Calculated properties

crystal, symmetry, theory, remark, result, experiment
Fe2Ca2NaO5, P-1, r2SCAN+U, -, net magnetization 0.10 Bohr magnetons per atom, -
NiBa3O5, I4/mcm, r²SCAN, -, average volume per atom 17.0 Å3/atom, -
SnCuLa2O6, P2_1/c, r²SCAN, -, net magnetization 0.00 Bohr magnetons per atom, -
Li4La3Ge4, Immm, r²SCAN, -, average volume per atom 21.5 Å3/atom, "volume 21.33 Å³/atom (200 K, diffraction)"
Pt5Li11, Pm-3m, r²SCAN, -, average volume per atom 13.2 Å3/atom, -
chromium nitride, P4_2/mmc, r²SCAN, -, volumetric mass density 5.09 g/cm^3; energy relative to competing phases 671 meV atom⁻¹; atomisation energy per atom 4.33 eV per atom; DOS at the Fermi level 0.93 per eV per atom, "CrN (fcc, Fm-3m): density 6.14 g/cm³; CrN (rock-salt, Fm-3m): cohesive energy 5.15 eV per atom"
WBe2SrO6, I4_1/a, r²SCAN, -, average volume per atom 12.0 Å3/atom, -
FeNiO3, P-1, r2SCAN+U, -, largest site-resolved magnetic moment 3.85 μB; volume magnetization μ0M 0.00 T; E(lowest non-FM order) − E(FM) -47 meV per magnetic atom, -
Ta2BeO6, P4_2/mnm, r²SCAN, -, net magnetization 0.00 Bohr magnetons per atom, -
quartz-type boron phosphate, -, G0W0 from r2SCAN, -, minimum direct gap from r²SCAN-based G₀W₀ 11.19 eV; G₀W₀/r²SCAN gap difference Eg(direct) − Eg(fundamental) 0.14 eV, -
AlCoMn2, F-43m, r²SCAN, -, largest site-resolved magnetic moment 3.37 μB; volume magnetization μ0M 0.46 T; unsigned degree of spin polarisation at EF 71 %; E(lowest non-FM order) − E(FM) -109 meV per magnetic atom, "saturation moment per atom 0.5 μB (polycrystal, 5 K, SQUID magnetometry)"
rubidium cobalt trichloride, Pm-3m, HSE06, -, ΔEf -1.53 eV per atom, -
K2BaBr4, I-42d, HSEsol, -, ΔEf -2.13 eV per atom, -
Cr3O7, Immm, r2SCAN+U, the magnetic order is undecided, net magnetization 0.40 Bohr magnetons per atom, -
Os3Ni2Ti3Hf2, Immm, r²SCAN, -, ΔEf -0.65 eV per atom, -
yttrium oxyfluoride, P-3m1, HSE06+D3, -, average volume per atom 13.2 Å3/atom, YOF (R-3m): volume 13.10 Å³/atom (diffraction)
Fe2Rb2OCl6, R-3m, r2SCAN+U, -, net magnetization 0.00 Bohr magnetons per atom, -
VLiTe2, P-3m1, r²SCAN, -, largest site-resolved magnetic moment 2.23 μB; volume magnetization μ0M 0.25 T; unsigned degree of spin polarisation at EF 90 %; E(lowest non-FM order) − E(FM) 22 meV per magnetic atom, -
LiNi2MnO6, C2, r2SCAN+U, -, ΔEf -1.38 eV per atom, -
erbium monosulfide, Fm-3m, r²SCAN, -, volumetric mass density 8.22 g/cm^3; DOS at the Fermi level 0.41 per eV per atom, density 8.38 g/cm³
KFeC3N3, Fm-3m, r2SCAN+rVV10, -, volumetric mass density 2.38 g/cm^3; energy relative to competing phases 80 meV atom⁻¹; atomisation energy per atom 5.59 eV per atom, -
potassium metagallate, Pna2_1, PBE, -, net magnetization 0.00 Bohr magnetons per atom, -
NbScMn2O6, R3, r²SCAN, -, lower of the donor d fraction at the top of the valence band and the acceptor d fraction at the bottom of the conduction band 60 %, -
RuVO4, Cc, r²SCAN, -, ΔEf -1.91 eV per atom, -